{"formula": "cubic perovskite CsCdF3", "sg": "Pm-3m", "xc": "DFT (r2SCAN)", "modulus of rigidity [GPa]": 28, "modulus of elasticity in tension [GPa]": 75, "experiment": "shear modulus = 28.5 GPa (single crystal)"}
{"formula": "hexagonal OsIr", "sg": "P-6m2, No. 187", "case": "ISPIN = 1", "xc": "DFT (r2SCAN)", "modulus of rigidity [GPa]": 209, "modulus of elasticity in tension [GPa]": 536}